Simulation summary

In experiments on Cr2GaC (P63/mmc), a = 2.88, c = 12.61 Å. With PBE0, we obtain for Cr2GaC (P63/mmc) a lattice parameter a of 2.968 Å and a lattice parameter c of 12.711 Å.

As measured, Ag2WO4 (Fd-3m) has a = 9.35 Å (powder). With rVV10, we obtain for gamma-Ag2WO4 a lattice parameter a of 9.441 Å.

Experiment gives CaMoO4 (I41/a) a = 5.226, c = 11.43 Å (scheelite, 298 K, X-ray diffraction). Calculations on powellite (CaMoO4) with BLYP yield a lattice parameter a of 5.340 Å and a lattice parameter c of 11.723 Å.

Experimentally, C (P63/mmc) has a = 2.461, c = 6.708 Å (graphite, 300 K, pyrolytic graphite). Calculations on 2H graphite (C) with DFT-PBEsol yield a lattice parameter a of 2.459 Å and a lattice parameter c of 7.283 Å.